Calculated properties

2H-niobium diselenide in P63/mmc / GFN1-xTB (tight binding) / density of states within about 0.4 eV of the Fermi energy: 1.127 states/eV per atom
(001)-oriented RuNbO4 surface in P-421m, 11.5 Å thick layer / SevenNet-0 (machine-learned potential) / surface formation energy: 1.6 J/m2
(100)-oriented Nb6VPt surface in I4/mmm, 11.4 Å thick layer / r²SCAN / density of states within about 0.2 eV of the Fermi energy: 0.943 states/eV per atom
Ti4CoAg3 in P4/mmm / r2SCAN+rVV10 / density of states within about 0.4 eV of the Fermi energy: 0.921 states/eV per atom / spin polarization near EF: 25.05 % / largest single-site spin moment (m_max): 1.335 μB
PdCu3 in P63/mmc / r2SCAN+D3(BJ) / volume per atom: 12 Å³ per atom [observed: PdCu3 (P4/mmm): volume 12.50 Å³/atom (diffraction)]
ZrPdNiSn in F-43m, Nb_Zr, 1 of 8 replaced / r²SCAN (remark: doubtful) / substitution energy: 1.4 eV
BaMg2FeH8 in P-3m1, (10-10) surface, 11.7 Å film / MS2 / calculated bandgap energy: 2.3 eV
LiNi2Si in Fm-3m, (110) surface, 9.7 Å film / mBEEF / calculated bandgap energy: 0.0 eV
(11-20)-oriented Hf3ZrBi2P2 surface in P3m1, 5.7 Å thick layer / HSE (remark: doubtful: it includes the strain energy of another functional's geometry) / surface formation energy: 1.5 J/m2
Ti3TaNb3C7 in R3m, Cl substituting for C (site 5 of 7), 14.3% Cl / r2SCAN-L / density of states within about 0.4 eV of the Fermi energy: 0.390 states/eV per atom
(100)-oriented HgGeSe surface in Pmn21, 9.7 Å thick layer / GGA-PBEsol / electron affinity χ: 4.3 eV
FrCu3S2 in P-3m1 / r²SCAN / cell length a: 5.342 Å / c: 6.879 Å
Fr4TeO5 in I4, Ta_Te, 1 of 4 replaced / HSE (remark: doubtful: the cell's symmetry or starting geometry may have kept it from a lower structure) / substitution energy: -5.0 eV
WTiMo2S8 in P3m1, Vac_S^{×} (site 2 of 8), 36-atom simulation cell / r2SCAN+D3(BJ) / density of states within about 0.4 eV of the Fermi energy: 0.181 states/eV per atom
(010)-oriented Mg2ZnO3 surface in Cmmm, 19.1 Å thick layer / DFT-LDA / ionization potential: 4.8 eV
HfZrTa2Si2, (100) film, about 8 Å thick, with Ti for the outermost Ta / HISS / WF: 4.1 eV